According to BEEF-vdW, In3AlPNSb2 (Pm, no. 6) has a density of states N(E) averaged over approximately E_F ± 0.4 eV of 0.164 states/eV per atom.

According to N12, TiVSi (P4/nmm) (+1% uniaxial strain along [100]) has a density of states N(E) averaged over approximately E_F ± 0.2 eV of 0.544 states/eV per atom, an E_strained − E_unstrained of -0.001 meV/atom and a uniaxial tensile stress (negative in compression) of 0.010 GPa.

According to PBEsol, CsHBrI (Pm, no. 6) has a static dielectric constant ε_0 of 7.

According to r²SCAN+D3(BJ), Ti3Mg2 (R-3m) (-0.8% biaxial strain in the (0001) plane) has a magnetic moment of 0.4 Bohr magnetons per atom.

At the HSE06 level, wurtzite GaP (P63mc) shows a calculated E_g^dir of 2.198 eV. When GaP (P63mc) is measured, the band gap is 2.19 eV (nanostructure, film, 10 K, photoluminescence excitation).

According to LDA, Ti6TaSiC4 (P-6m2, no. 187) has an average volume per atom of 12 Å³/atom.

According to r2SCAN, HfWSi (Pnma, no. 62) has a density of states N(E) averaged over approximately E_F ± 0.4 eV of 0.373 states/eV per atom.

According to LDA, full-Heusler MnCo2Al ((001)-plane biaxial strain: -0.8%) has a density of states N(E) averaged over approximately E_F ± 0.2 eV of 0.551 states/eV per atom, a mean Fermi speed of 1.550 10⁵ m/s, a spin polarization near E_F of 85.71 % and a largest atomic spin magnetic moment of 2.483 μB.

According to PBEsol, ordered Au3Ta0.5Nb0.5S4 (P-4m2, no. 115) has a Θ_D (elastic) of 196.9 K.

According to r2SCAN, ordered Hf0.75Ti0.25RhAs (P-43m, no. 215) has a direction-averaged hole mass m_h (harmonic mean) of 0.326 mₑ, a frequency of the highest optical mode at Γ in the computed cell of 256.9 1/cm and a mixing energy relative to TiRhAs and HfRhAs in the F-43m structure of 5.749 meV/atom.

According to r2SCAN, Pb3Sn3S4Se2 (P3m1, no. 156) (+1% [0001] uniaxial strain) (remark: without LO-TO splitting) has a maximum zone-center phonon frequency (no LO-TO splitting) of 234 1/cm.

According to r2SCAN, ordered BaPdTe0.75Se0.25 (Imm2, no. 44) ((010)-plane biaxial strain: +2%) has a unit-cell edge length a of 4.773 angstrom, a lattice constant b of 17.75 angstrom, a unit-cell parameter c of 8.271 angstrom, a D_calc of 6.810 g/cc, an average nearest-neighbor distance of 2.978 angstrom and a smallest first-neighbour distance of tellurium of 2.757 angstrom.

At the WC level, CdSnO3 (cadmium metastannate) (P21/m, no. 11) (-0.75% [010] uniaxial strain) shows a calculated E_g of 0.6 eV. Experimentally, unstrained CdSnO3 (Pnma) has a band gap of 3.0 eV (powder).

According to r²SCAN+D3(BJ), NaO2Cl (C2/c) has an average volume per atom of 14 Å³/atom.

At the optPBE-vdW level, Mg6Tl2N (Fm-3m, no. 225) shows a ΔE_f of -0.2 eV per atom.

At the PET-OMat-S (machine-learned potential) level, HfCuAg (I4mm, no. 107) shows a ΔE_f of -0.1 eV per atom.

At the HSE06 level, ordered AuAlSe1.5Te0.5 (C2, no. 5) (P = 2 GPa) shows a calculated E_g^dir of 2.096 eV.

At the LDA level, Cs2SrSn2SeS3 (Cm, no. 8) (remark: doubtful: it includes the strain energy of another functional's geometry) shows a mixing energy relative to Cs2SrSn2Se4 and Cs2SrSn2S4 in the C2/m structure of 1.538 meV/atom.

According to PBEsol, Mg2Cd3Te5 (I-4m2) (+0.8% uniaxial strain along [100]) has a wavenumber of the lowest-lying optical phonon at the Brillouin zone centre (negative if imaginary) of 28.29 1/cm.

According to r2SCAN, YSc3P4 (Pm-3m, no. 221) has a D_calc of 3.615 g/cc, an average nearest-neighbor distance of 2.713 angstrom, a unit-cell edge length a of 5.426 angstrom, an average nearest-neighbor distance around Sc (CN = 6) of 2.713 angstrom and an average nearest-neighbor distance around Y (CN = 6) of 2.713 angstrom.

According to r2SCAN, Co3PdSi4 (R3, no. 146) has a phonon-limited in-plane resistivity ρ_ab at 300 K of 33.92 uOhm cm, an e-ph resistivity at 300 K (I ∥ c) of 46.46 uOhm cm, a dimensionless electron–phonon coupling λ_el-ph of 0.355 and an electron mean free path at 300 K of 4.782 nm.

At the SevenNet-l3i5 (machine-learned potential) level, BaLaZn2Si2 (P-3m1, no. 164) ((0001)-plane biaxial strain: -2%) shows an E_strained − E_unstrained of 6.578 meV/atom and a ⟨σ_∥⟩ (tension positive) of -2.206 GPa.

At the optB88-vdW level, MnP-type palladium monosilicide ((100)-plane biaxial strain: -1.2%) shows a density of states N(E) averaged over approximately E_F ± 0.2 eV of 0.281 states/eV per atom.

At the HSE06 level, CrCo2Al (Fm-3m) (+2% biaxial strain in the (001) plane) (remark: doubtful: the cell isn't fully relaxed) shows a wavenumber of the lowest-lying optical phonon at the Brillouin zone centre (negative if imaginary) of 175.9 1/cm.